Simulation summary

According to HSE06 hybrid DFT, MgTiTeO$_6$ in P312, No. 149 has a calculated band gap of 4.06 eV.
According to DFT (PBEsol), Rb$_2$NaInBr$_4$ in P2/m, No. 10 has a calculated band gap of 2.68 eV.
At the PBE0 level, ordered PbS$_{0.8}$Te$_{0.2}$ in R-3m, No. 166 (+2% biaxial strain in the (11-20) plane, other dimensions held) shows a calculated band gap of 1.50 eV.
According to DFT (PBEsol), LiTi$_2$IO$_6$ in R3, No. 146 has a calculated band gap of 0.34 eV.
According to HSE06 hybrid DFT, CSi$_7$ in Pmm2, No. 25 has a calculated band gap of 0.22 eV.
According to rVV10, BiInSb$_2$S$_6$ in Cm, No. 8 (at 8 GPa) has a calculated band gap of 0.48 eV.
At the r2SCAN meta-GGA level, Ti$_4$RuCu$_3$ in P4mm, No. 99 shows a calculated band gap of 0.00 eV.
According to DSH+SOC, Tl2AsPF8 in C2 has a calculated band gap of 7.01 eV.
At the ωB97X level, Cd4ZnSTe4 in R3m (remark: doubtful: the k-mesh, or the interpolation on it, may be too coarse) shows a calculated band gap of 7.01 eV.
At the DFT-LDA level, Ga$_4$AlN$_4$As in R3m, No. 160 shows a calculated band gap of 0.00 eV.
At the r2SCAN meta-GGA level, TiV$_2$RuN$_2$ in Imm2, No. 44 shows a calculated band gap of 0.00 eV.
At the HSE06 hybrid DFT level, K2HgSnSSe3 in Cm shows a calculated band gap of 1.49 eV.
According to DFT (PBEsol), ThNF in R-3m has a calculated band gap of 2.19 eV. As measured, ThNF (R-3m) has a band gap of 3.0 eV (approximate experimental value).
According to HSE06 hybrid DFT, Mg$_3$Y$_2$La in P4/mmm, No. 123 has a calculated band gap of 0.00 eV.
According to DFT (PBEsol), Ga$_3$PAsBi in Imm2, No. 44 (on the lattice of Ga3PAsSb) has a calculated band gap of 0.00 eV.
At the GW (G0W0 from r2SCAN) level, A-type lanthanum sesquioxide (+1.2% shear strain between [0001] and [11-20]) shows a calculated band gap of 5.67 eV. In the lab, unstrained La2O3 (P-3m1) shows a band gap of 5.7 eV.
According to HSE06 hybrid DFT, Cu2In4SbPTe4 in C222 has a calculated band gap of 0.72 eV.
At the HISS level, TaAsSe in Pbcm shows a calculated band gap of 0.00 eV.
At the optB88-vdW level, LaNi$_2$As$_2$ in Fmmm, No. 69 shows a calculated band gap of 0.00 eV.
According to DFT (PBEsol), MgCd2InPd6Si2 in R3m has a calculated band gap of 0.00 eV.
At the DFT (PBEsol) level, Ti$_3$NbCN$_3$ in P4/mmm, No. 123 shows a calculated band gap of 0.00 eV.
At the vdW-DF2 level, MgZrNi$_2$ in Fm-3m, No. 225 (+2.25% shear strain between [001] and [110]) shows a calculated band gap of 0.00 eV.
According to PBEsol+SOC, SrScIr4 in F-43m has a calculated band gap of 0.00 eV.
At the GW (G0W0 from r2SCAN) level, TaRuAs in F-43m, No. 216 (-1.5% biaxial strain in the (111) plane) shows a calculated band gap of 0.79 eV.
According to HSE06 hybrid DFT, ScTiP2 in I41/amd has a calculated band gap of 0.00 eV.
At the DFT (PBEsol) level, Cu2SiTe3 in Cmc21 shows a calculated band gap of 0.20 eV.
According to r2SCAN meta-GGA, elemental phosphorus in R-3m, No. 166 (at 6 GPa) has a calculated band gap of 0.45 eV. In experiments on P (orthorhombic black phosphorus (A17), Cmce) at ambient pressure, the band gap is 0.35 eV.
According to r2SCAN meta-GGA, ilmenite-type zinc tin trioxide (+3.6% uniaxial strain along [0001], other dimensions held) has a calculated band gap of 2.09 eV. Experimentally, unstrained ZnSnO3 (R-3) has an optical gap of 3.7 eV (at an unstated temperature, by optical absorption).
At the TPSS level, γ-dinickel orthosilicate (+3% biaxial strain in the (111) plane) shows a calculated band gap of 1.13 eV.
According to sX-LDA, Zr3NiAgCuAl3 in P-6 has a calculated band gap of 0.00 eV.
According to HSE06 hybrid DFT, Ba$_2$La$_2$O$_2$Se$_3$ in C2/m, No. 12 has a calculated band gap of 2.75 eV.
At the r2SCAN+rVV10 level, ordered SnMoS$_{0.5}$Se$_{3.5}$ in P3m1, No. 156 (on the lattice of Ti2Mo2SSe7) shows a calculated band gap of 0.00 eV.